We ran PBE+D3(BJ) on trigonal Zn₂Cd₄S₃Se₃ in P3m1 (remark: doubtful: it includes the strain energy of another functional's geometry) and found that its ΔE_f is -0.6 eV/atom. We ran HSE06@PBE on tetragonal Sn₂Cs₂Cl₃Br₃ in P4̄m2 and found that its calculated electronic band gap is 1.4 eV. When CsSnCl1.5Br1.5 (alloy, Pm-3m) is measured, the band gap is 2.26 eV (diffuse reflectance). When tetragonal magnesium cadmium telluride (MgCdTe₂) in P4/mmm (-1.5% [001] uniaxial strain, lateral dimensions fixed) is calculated with PET-OMAD-S (machine-learned potential), the min. optical phonon freq. at Γ (imag. as negative) is 20.14 cm⁻¹. We ran r2SCAN meta-GGA on monoclinic cadmium magnesium cobalt oxide (CdMg₂CoO₄) in Pm and found that its magnetic moment is 0.4 μ_B/atom. When indium arsenide is calculated with DFT (PBE), the volume is 30 Å³ per atom. Experiment gives it a volume of 27.79 Å³/atom (diffraction). We ran DFT (PBE) on trigonal mercury zinc sulfide (Hg₃Zn₅S₈) in P3m1 (+2% (0001) biaxial strain) and found that its lattice parameter a is 4.057 Å, its c is 25.99 Å, its crystal density is 5.313 g/cc, its avg. NN distance r_NN is 2.405 Å, its smallest first-neighbour distance of mercury is 2.560 Å and its largest Hg–ligand distance in the first coordination shell is 2.566 Å. We ran MACE-MPA-0 (machine-learned potential) on tetragonal tin lead titanium oxide (SnPbTi₂O₆) in P4mm and found that its min. optical phonon freq. at Γ (imag. as negative) is 70.50 cm⁻¹. We ran rev-vdW-DF2 on tetragonal lead zirconium tin oxide (Pb₃ZrSn₂O₉) in P4mm and found that its hole effective mass (harmonic mean over directions) is 1.465 mₑ. We ran DFT (PBEsol) on Ag4In4Se7S in R3m and found that its crystal density is 7.172 g/cc, its avg. NN distance r_NN is 2.737 Å, its lattice parameter a is 7.852 Å, its c is 19.20 Å and its average of the 6 shortest interatomic distances from the In site is 2.775 Å. We ran PBE+D3(BJ) on P-gold(I) bromide (+1% [100] uniaxial strain) (remark: without LO-TO splitting) and found that its ω_max(Γ) is 240 cm⁻¹. We ran DFT (PBEsol) on trigonal indium gallium phosphide (InGaP₂) in P3m1 (-2.25% (101̄0) biaxial strain) and found that its electron band mass is 0.12 mₑ. In the lab, InGaP2 (alloy, F-43m) shows an electron mass of 0.092 m_e (film, optically detected cyclotron resonance). When wurtzite cadmium telluride is calculated with r2SCAN meta-GGA, the crystal density is 5.634 g/cc, the avg. NN distance r_NN is 2.841 Å, the lattice parameter a is 4.635 Å, the c is 7.603 Å and the average of the 4 shortest interatomic distances from the Te site is 2.843 Å. Experimentally, it has a density of 5.9 g/cm³ (wurtzite, 300 K) and a = 4.58, c = 7.5 Å (wurtzite). We ran HSE03 on tetragonal Cd₄GeSiO₈ in I4̄ and found that its calculated direct gap E_g,dir is 2.756 eV. When orthorhombic tungsten molybdenum nitride (W₅MoN₆) in Pmm2 ([010]–[001] shear strain: +0.75%) is calculated with DFT (PBE), the mean density of states in a window of roughly ±0.4 eV centred on E_F is 0.493 states/eV per atom, the energy relative to the unstrained structure is 0.145 meV per atom and the shear stress is 0.612 GPa. When tetragonal lutetium niobate in P4̄m2 is calculated with PET-OMAD-S (machine-learned potential), the volume is 11 Å³ per atom. When tetragonal intermetallic IrCuAl₂ in P4/mmm (-3% (100) biaxial strain) is calculated with PET-OMat-S (machine-learned potential), the volume is 13 Å³ per atom. We ran BLYP on tetragonal scandium tantalate in P4̄m2 (remark: doubtful: it includes the strain energy of another functional's geometry) and found that its ΔE_f is -3.2 eV/atom. When tetragonal hafnia in P4₂/nmc (+1.6% (001) biaxial strain) is calculated with DFT (PBEsol), the perpendicular strain ε_⊥ along the (001) normal is -0.603 %. We ran DFT (PBE) on trigonal SiNb₂N₃ in P3̄m1 ((0001) plane strained biaxially by -3.6%, remaining dimensions unchanged) and found that its mean density of states in a window of roughly ±0.4 eV centred on E_F is 0.290 states/eV per atom, its energy relative to the unstrained structure is 62.68 meV per atom and its direction-averaged in-plane stress σ_ip (positive for tension) is -30.67 GPa. We ran DFT (PBE) on alpha-cristobalite germania and found that its volume is 16 Å³ per atom. In experiments on GeO2 (P42/mnm), the volume is 9.26 Å³/atom (diffraction). When Li2MnCoP2 in P-4m2 (+1% biaxial strain in the (001) plane) is calculated with DFT (PBE), the perpendicular strain ε_⊥ along the (001) normal is -0.781 %. We ran WC on monoclinic Al₂Ga₂N₃As in Pm (+2% [100] uniaxial strain) and found that its mean density of states in a window of roughly ±0.2 eV centred on E_F is 0.070 states/eV per atom. When monoclinic indium gallium nitride (InGa₅N₆) in Cm (+2% [001] uniaxial strain) is calculated with PET-OMAD-S (machine-learned potential), the energy relative to the unstrained structure is 4.305 meV per atom and the axial stress under uniaxial loading (tensile positive) is 5.732 GPa. When tetragonal barium peroxide in I4/mmm (-1% (110) biaxial strain) is calculated with DFT (PBE), the energy relative to the unstrained structure is 1.622 meV per atom and the direction-averaged in-plane stress σ_ip (positive for tension) is -1.388 GPa. We ran CHGNet 0.3.0 (machine-learned potential) on grattarolaite (Fe₃PO₇) and found that its volume is 12 Å³ per atom. Measurements on it find a volume of 11.54 Å³/atom (diffraction). We ran rigid-ion Morse (force field) on BaSrTi2O6 in Fm-3m (at 7.5 GPa) and found that its volume is 12 Å³ per atom. We ran MEAM (force field) on body-centered cubic magnesium and found that its bulk elastic modulus is 38 GPa. Measurements on Mg (phase not stated) find a bulk modulus of 36.4 GPa (140 K). We ran mBJ on YSc2Al3N6 in Amm2 and found that its electron band mass is 0.53 mₑ. When MnFePdNi5 in P4/mmm is calculated with PET-OMat-S (machine-learned potential) (remark: without LO-TO splitting), the ω_max(Γ) is 271 cm⁻¹. We ran r²SCAN+D3(BJ) on InS in P63/mmc and found that its calculated direct gap E_g,dir is 1.296 eV. In the lab, InS (β, orthorhombic) shows a smallest direct gap of 2.58 eV. We ran DFT (PBEsol) on PbSiAs2 in R3m and found that its ΔE_f is 0.3 eV/atom. We ran GW (G0W0 from PBE) on rhombohedral scandium aluminate in R3c (at 7.5 GPa) and found that its calculated direct gap E_g,dir is 7.597 eV.